At the HSE06 level, BaAgAsTe3 (space group P21/m) shows a theoretical least direct gap of 0.89 eV, a theoretical band gap with spin-orbit coupling of 0.52 eV and a theoretical least direct gap with spin-orbit coupling of 0.81 eV.

According to HSE06, Ba$_{2}$IrO$_{4}$ (space group #123) has a theoretical least direct gap of 2.40 eV. As measured, Ba2IrO4 (I4/mmm) has a band gap of 0.11 eV (film, 295 K, optical absorption edge).

According to r2SCAN+rVV10, C$_{12}$H$_{10}$CuIN$_{6}$ (space group #2) has a theoretical least direct gap of 1.23 eV and a theoretical band gap with spin-orbit coupling of 1.20 eV.

At the HSE06 level, Rb$_{3}$Ca$_{2}$F$_{7}$ (space group #139) shows a theoretical least direct gap of 8.29 eV and a theoretical band gap with spin-orbit coupling of 8.20 eV.